crystal, space group, system, method, result, experiment
W5Au intermetallic, "Cmmm, orthorhombic", cell parameters taken from Ta5Au, PBEsol, frequency of the lowest Γ-point optical mode (negative values denote imaginary frequencies) -29.77 cm^-1, -
indium aluminum gallium sulfide (In2AlGaS4), "I-42m, tetragonal", -, r2SCAN, frequency of the lowest Γ-point optical mode (negative values denote imaginary frequencies) 52.44 cm^-1, -
Sr2AgAl, Fm-3m, -, PBEsol, frequency of the lowest Γ-point optical mode (negative values denote imaginary frequencies) 60.82 cm^-1; λe-ph 0.454; mean free path le of conduction electrons at 300 K 4.410 nm, -
yttrium indium gallium nitride (Y2In2GaN5), "R-3m, rhombohedral", -, PBEsol, frequency of the lowest Γ-point optical mode (negative values denote imaginary frequencies) 61.87 cm^-1, -
cesium thallium fluoride (Cs4TlF5), "I4, tetragonal", -, PBEsol, frequency of the lowest Γ-point optical mode (negative values denote imaginary frequencies) 29.96 cm^-1; mean clamped-ion dielectric constant 2.688; n∞ (orientational average) 1.639; refractive index difference ne − no 0.000, -
Au2MgZn, P4/mmm, -, MACE-MPA-0 (machine-learned potential), frequency of the lowest Γ-point optical mode (negative values denote imaginary frequencies) 56.30 cm^-1, -
cubic SrCl2, -, -, PBEsol, frequency of the lowest Γ-point optical mode (negative values denote imaginary frequencies) 141.3 cm^-1; mean phonon thermal conductivity κph at a temperature of 300 K 2.849 W/mK; average lattice thermal conductivity of the isotopically pure crystal at 300 K 2.872 W/mK, thermal conductivity = 2.3 W/(m K) (300 K)
BeAg2GeTe4, I-42m, -, PET-OMAD-S (machine-learned potential), frequency of the lowest Γ-point optical mode (negative values denote imaginary frequencies) 44.72 cm^-1, -
Y4CNS2, P2/m, -, PBEsol, frequency of the lowest Γ-point optical mode (negative values denote imaginary frequencies) 134.3 cm^-1; λe-ph 0.265; mean free path le of conduction electrons at 300 K 11.47 nm, -
Ag2PbSTe2, "Cmc2_1, orthorhombic", -, PBEsol, frequency of the lowest Γ-point optical mode (negative values denote imaginary frequencies) 20.41 cm^-1, -
aluminum gallium telluride (AlGaTe3), "Cmc2_1, orthorhombic", -, r2SCAN+D3(BJ), frequency of the lowest Γ-point optical mode (negative values denote imaginary frequencies) 35.99 cm^-1, -
cubic diamond (C), -, [001]–[110] shear strain: +1.12%, LDA, frequency of the lowest Γ-point optical mode (negative values denote imaginary frequencies) 1308 cm^-1; mean clamped-ion dielectric constant 5.768; n∞ (orientational average) 2.402, "unstrained C (Fd-3m): electronic permittivity = 5.7; unstrained C (diamond, Fd-3m): refractive index = 2.42 (average index)"
CaZnOS, "P6_3mc, hexagonal", uniaxial strain ∥ [11-20]: -0.75%, PBEsol, frequency of the lowest Γ-point optical mode (negative values denote imaginary frequencies) 68.17 cm^-1; mean clamped-ion dielectric constant 4.937; n∞ (orientational average) 2.222, -
NiAs-type BaO, -, uniaxial strain ∥ [1-100]: -2.4%, PBEsol+D3(BJ)+SOC, frequency of the lowest Γ-point optical mode (negative values denote imaginary frequencies) 87.46 cm^-1, -
GaAl2P2Sb, "I-4m2, tetragonal", +1% biaxial strain parallel to (001), r2SCAN, frequency of the lowest Γ-point optical mode (negative values denote imaginary frequencies) 84.75 cm^-1; mean phonon thermal conductivity κph at a temperature of 300 K 30.09 W/mK; 300 K lattice thermal conductivity (LTC) transverse to the c axis 35.35 W/mK; average lattice thermal conductivity of the isotopically pure crystal at 300 K 31.07 W/mK, -
La6Te4SO, "C2/m, monoclinic", -, PET-MAD-S 1.6 (machine-learned potential), frequency of the lowest Γ-point optical mode (negative values denote imaginary frequencies) 49.09 cm^-1, -